Calculations on Mo$_{2}$Te$_{8}$VW (#187) with B1WC (remark: doubtful) yield a calculated largest E$_{g}$ near the Fermi energy of 0.738 eV and a calculated ε(lowest unoccupied) − ε(highest occupied) of 0.738 eV. With DD-RSH-CAM, we obtain for In$_{5}$RbS$_{8}$ (#12) a calculated largest E$_{g}$ near the Fermi energy of 2.677 eV and a calculated ε(lowest unoccupied) − ε(highest occupied) of 2.677 eV. With DFT-HSE06, we obtain for a neutral Bi vacancy (site 2 of 2) in RuAgBi2O6 (R3) (30-atom cell) a calculated largest E$_{g}$ near the Fermi energy of 0.208 eV, a calculated ε(lowest unoccupied) − ε(highest occupied) of 0.077 eV, a M$_{tot}$ per cell of 6 Bohr magnetons and a largest atomic spin magnetic moment of 1.635 Bohr magnetons. With HSE06+D3(BJ), we obtain for the point defect P$_\text{S}$ (site 1 of 4) in ordered In$_{0.75}$Ga$_{0.25}$Se$_{0.5}$S$_{0.5}$ (#6) (1-in-8 replacement) a calculated largest E$_{g}$ near the Fermi energy of 1.064 eV and a calculated ε(lowest unoccupied) − ε(highest occupied) of 0.000 eV. Calculations on the point defect Pb$_\text{Ga}$ in GaNbO$_{4}$ (#12) (1-in-6 replacement) with r²SCAN0 yield a calculated largest E$_{g}$ near the Fermi energy of 2.584 eV, a calculated ε(lowest unoccupied) − ε(highest occupied) of 2.130 eV, a M$_{tot}$ per cell of 1 Bohr magnetons and a largest atomic spin magnetic moment of 0.213 Bohr magnetons. In the lab, Cu2I4Zn (I-42m) shows a band gap of 3.1 eV (film, optical absorption). Calculations on Cu$_{2}$I$_{4}$Zn (#111) with GFN1-xTB (tight binding) yield a calculated largest E$_{g}$ near the Fermi energy of 2.332 eV and a calculated ε(lowest unoccupied) − ε(highest occupied) of 2.332 eV. With DFT-r2SCAN, we obtain for Ge$_{6}$SSe$_{3}$Te$_{2}$ (#156) a calculated largest E$_{g}$ near the Fermi energy of 0.536 eV and a calculated ε(lowest unoccupied) − ε(highest occupied) of 0.536 eV. With HSEsol, we obtain for the point defect Zn$_\text{Fe}$ (site 3 of 3) in Ba$_{3}$Fe$_{2}$O$_{9}$Ti (#164) (1-in-4 replacement) (remark: doubtful) a calculated largest E$_{g}$ near the Fermi energy of 1.601 eV and a calculated ε(lowest unoccupied) − ε(highest occupied) of 1.601 eV. Calculations on the neutral point defect V$_\text{Te}$ in Rb$_{2}$Se$_{2}$Te (#9) (30 atoms/cell) with DFT-HSE06 (remark: doubtful: a hybrid seldom loses a moment, so this one has probably kept a false state from its start) yield a calculated largest E$_{g}$ near the Fermi energy of 0.944 eV, a M$_{tot}$ per cell of 0.000 Bohr magnetons and a largest atomic spin magnetic moment of 0.227 Bohr magnetons. With HSE12, we obtain for ordered In$_{0.5}$Ga$_{0.125}$Al$_{0.375}$Sb (#42) a calculated largest E$_{g}$ near the Fermi energy of 1.167 eV and a calculated ε(lowest unoccupied) − ε(highest occupied) of 1.167 eV. Calculations on the neutral point defect V$_\text{O}$ in F$_{2}$MnO$_{6}$S$_{2}$ (#147) (33 atoms/cell) with optPBE-vdW yield a calculated largest E$_{g}$ near the Fermi energy of 2.253 eV and a calculated ε(lowest unoccupied) − ε(highest occupied) of 2.253 eV. Experiment gives undoped As2S5 (amorphous) an optical gap of 2.2 eV (optical absorption edge). Calculations on the point defect Te$_\text{S}$ (next to 2 As) in As$_{2}$S$_{5}$ (#43) (x_Te = 3.33%) with DD-RSH-CAM+SOC yield a calculated largest E$_{g}$ near the Fermi energy of 3.659 eV and a calculated ε(lowest unoccupied) − ε(highest occupied) of 3.659 eV.